Computed values

r2SCAN gives B4NPAs2 (P-42m) a hole mass (harmonic mean over directions) of 0.242 m_e.

LDA predicts that a 2D sheet of LiSbSe₂ (+2% biaxial strain in its plane) has an electron affinity of 5.09 eV.

Measurements on unstrained ThGa2 (Cc type, tetragonal, I41/amd) find a band gap of 0 eV (a metal, no gap). HSEsol predicts that ThGa₂ (I4₁/amd) (-0.8% biaxial strain in the (001) plane) has a theoretical band gap of 0.00 eV.

PBE gives MoVSeTe₃ (P3m1) a largest spin moment on one atom of 1.274 μB.

PBE gives KRbSeBr₆ (P4₂/mmc) a volume of 34.7 Å³/atom.

PBE gives a 2D sheet of nickel(II) chloride an ionization potential of 6.63 eV.

As measured, SrC2 (I4/mmm) has a density of 3.26 g/cm³ (X-ray density) and a = 4.12, c = 6.69 Å (C11). PBE gives strontium dicarbide-I a density of 3.213 g/cm³, a mean distance to the nearest neighbour of 1.765 Å, a lattice constant a of 4.118 Å, a lattice constant c of 6.806 Å and a mean distance from the Sr site to its 10 nearest neighbours of 2.938 Å.

PBE predicts that BaNi₂PAs (P4mm) (+1.6% uniaxial strain along [110], other dimensions held) has a theoretical band gap of 0.00 eV.

PET-OMat-S (machine-learned potential) gives Be₁₂Ta (I4/mmm) an elastic constant C44 of 149.6 GPa.

Measurements on InI (Cmcm) find a volume of 37.35 Å³/atom (diffraction). LDA gives indium(I) iodide (Pm-3m) a volume of 33.0 Å³/atom.

PET-MAD-S 1.6 (machine-learned potential) gives CdZn₆Se₃Te₄ (R3m) a formation energy of -0.67 eV/atom.

Measurements on SrHfO3 (Pnma) find a band gap of 6.1 eV (film, spectroscopic ellipsometry). WC predicts that cubic perovskite strontium hafnate (at 3 GPa) has a theoretical smallest direct gap of 3.904 eV.

MACE-MPA-0 (machine-learned potential) predicts that marcasite-type iron diphosphide (Pnnm) (+4.5% biaxial strain in the (001) plane) has a lowest optical phonon at the zone centre (negative if imaginary) of 180.4 cm⁻¹.

r2SCAN gives Ti2TaNbN4 (R3m) (+1.6% biaxial strain in the (0001) plane) a lattice constant a of 3.091 Å, a lattice constant c of 29.86 Å, a density of 8.579 g/cm³, a mean distance to the nearest neighbour of 2.153 Å, a shortest distance from Ta to its first shell of neighbours of 2.176 Å and a longest distance from Ta to its first shell of neighbours of 2.192 Å.

PBE+SOC predicts that VZn₃ (Pm-3m) has a density of states within about 0.2 eV of the Fermi level of 0.500 states/eV per atom and a mean Fermi velocity of 3.595 10⁵ m/s.

LDA predicts that La₂MnSb₄ (P-4m2) has a magnetic moment of 0.00 μB/atom.

PBE gives a sheet of Bi2SeTe2 an electron affinity of 4.61 eV.

In the lab, unstrained V3Si (Pm-3n) shows a volume of 13.03 Å³/atom (diffraction). PBE predicts that A15 trivanadium silicide (-2% biaxial strain in the (111) plane) has a volume of 12.8 Å³/atom.

PBE+D3(BJ) gives In3GaSe3S (P3m1) (+1.6% uniaxial strain along [11-20]) an electron effective mass of 0.07 m_e.

PBEsol predicts that a 2D sheet of Zr₂WVSe₈ has a mean distance to the nearest neighbour of 2.554 Å, a height between the outermost atoms of 3.310 Å, a lattice constant a of 6.063 Å, a lattice constant b of 7.010 Å and a mean distance from the V site to its 6 nearest neighbours of 2.525 Å.

PBEsol predicts that tungsten triselenide (P4/nmm) has a formation energy of 0.23 eV/atom.

PET-MAD-S 1.6 (machine-learned potential) predicts that VZrTi₂Si₈ (Amm2) (remark: without LO-TO splitting) has a highest zone-center phonon of 477 cm-1.

PBE predicts that BaCaZr₂O₆ (Amm2) has a volume of 14.8 Å³/atom.

Measurements on MnAl (τ, P4/mmm) find an ordered moment of 1.94 μB (for Mn). LDA predicts that manganese aluminum (Pm-3m) has a density of states within about 0.2 eV of the Fermi level of 1.088 states/eV per atom, a mean Fermi velocity of 2.766 10⁵ m/s, a spin polarisation near the Fermi level of -80.64 % and a largest spin moment on one atom of 1.684 μB.